First-principles data

| crystal | space group | system | functional | remark | result | experiment |
|---|---|---|---|---|---|---|
| calcium titanium oxide (CaTiO₃) | P4mm, no. 99 | - | DFT-PBE | without LO-TO splitting | top zone-centre optical mode 715 cm⁻¹ | - |
| cesium potassium scandium iodide (Cs₂KScI₆) | Fm-3m, no. 225 | - | PET-OMat-S (machine-learned potential) | - | mean atomic volume 50 Å³ per atom | - |
| marcasite-type RuAs₂ | - | uniaxially strained by -0.75% along [010] | GW (G0W0 from PBE) | - | theoretical band gap Eg 0.8 eV | unstrained RuAs2 (Pnnm): optical gap 0.8 eV (300 K, direct, approximate) |
| Zr6Co16Ga6Al | Fm-3m | - | DFT-PBE | - | theoretical E_CBM − E_VBM over the mesh k-points only (may exceed the true Eg, taken as 0 if below 0.1 eV) 0.00 eV | - |
| tetragonal BaO₂ | - | (100) biaxial strain, ε = -1.6% | DFT-PBEsol | - | lattice constant c 6.644 Å; D_calc 5.963 g/cc; average nearest-neighbor distance ⟨dNN⟩ 1.844 Å; d_min(O–first shell) 1.473 Å; d_max from O to its first coordination shell 1.473 Å; strain along the (100) plane normal 1.308 % | unstrained BaO2 (C11, tetragonal, I4/mmm): a = 3.816, c = 6.851 Å; unstrained BaO2 (tetragonal, I4/mmm): density 5.43 g/cm³ |
| aluminum bismuth iron oxide (AlBi₂FeO₆) | R3, no. 146 | - | DFT-PBEsol | doubtful | directionally averaged hole effective mass (harmonic mean) 4.103 m0 | - |
| vanadium ruthenium sulfide (VRuS₄) | P2₁/c, no. 14 | P = 5 GPa | DFT-PBEsol | - | magnetic moment per atom 0.5 Bohr magnetons per atom | - |
| YOBr | - | sheet | rev-vdW-DF2 | - | electron affinity 2.8 eV | - |
| Pt₃PdGe₂Si₂ | Pm, no. 6 | +3% equibiaxial strain in (001), other strain components zero | DFT-PBEsol | - | theoretical band gap Eg 0.0 eV | - |
| rock-salt SnAs | Fm-3m, no. 225 | [110], [001] shear strain component = +2.4% | DFT-PBEsol | - | mean carrier speed at the Fermi energy 14.32 10⁵ m/s | - |
| ordered Na₀.₈Li₀.₂F | I4/mmm, no. 139 | (001) biaxial strain, ε = +1% | DFT-PBE | - | cell length a 3.305 Å; lattice constant c 22.70 Å; D_calc 2.596 g/cc; average nearest-neighbor distance ⟨dNN⟩ 2.214 Å; d_min(Li–first shell) 2.094 Å; d_max from Li to its first coordination shell 2.337 Å | - |
| ordered NiGe₀.₅Si₀.₅ | P2₁, no. 4 | (001) biaxial strain, ε = +2.4% | DFT-PBEsol | - | cell length a 4.696 Å; unit-cell edge length b 4.634 Å; lattice constant c 4.451 Å; D_calc 7.480 g/cc; average nearest-neighbor distance ⟨dNN⟩ 2.376 Å; d_min(Si–first shell) 2.348 Å | - |
| Pt₃TeSSe₄ | Cm, no. 8 | - | r2SCAN+D3(BJ) | - | formation energy -0.4 eV/atom | - |
| ordered In₀.₇₅Al₀.₂₅P | Cm, no. 8 | lattice parameters set to Ga₃AlP₄ values | HSE06@PBE | - | theoretical band gap Eg 1.9 eV | In0.75Al0.25P (alloy, P63mc): band gap 2.05 eV (nanostructure, 300 K, cathodoluminescence) |
| calcium cadmium bismuth fluoride (CaCdBiF) | P4/nmm, no. 129 | - | DFT-PBEsol | - | G_Hill 18.59 GPa; VRH Young's modulus 49.24 GPa; elastic constant C11 88.85 GPa; elastic constant C12 28.08 GPa; elastic constant C13 32.52 GPa | - |
| manganese chloride (MnCl₂) | C2/m, no. 12 | -3% equibiaxial strain in (001), other strain components zero | DFT (LDA) | - | conduction-band effective mass 1.59 m0 | - |
| H₂PbCo₂As₂O₁₀ | C2/m, no. 12 | - | DFT (LDA) | doubtful: it includes the strain energy of another functional's geometry | formation energy -1.3 eV/atom | - |
| SnGeHf2O8 | Cmm2 | at 4 GPa | DFT-PBE | - | directionally averaged hole effective mass (harmonic mean) 1.875 m0 | - |
| TiPdSi2 | P21/m | at 6 GPa | DFT-PBEsol | - | d_max from Ti to its first coordination shell 2.697 Å; volumetric strain -3.667 % | - |
| intermetallic Li₃Ag | Fm-3m, no. 225 | (001) biaxial strain, ε = +0.8% | DFT-PBEsol | - | mean atomic volume 16 Å³ per atom | - |
| magnesium gallium aluminum oxide (MgGaAlO₄) | Imma, no. 74 | (001) biaxial strain, ε = -1.5% | HSE06@PBE | - | theoretical direct band gap 5.879 eV | - |
| intermetallic TiTa₂NbCo₈ | R3m, no. 160 | - | PBE+rVV10L | - | theoretical band gap Eg 0.0 eV | - |
| InAlSb2 | F-43m | - | DFT-PBE | - | ΔE relative to the P-4m2 configuration 7.837 meV atom⁻¹ | - |
| O3-NiO₂ | - | - | PBE+D3(BJ) | - | theoretical direct band gap 1.198 eV | - |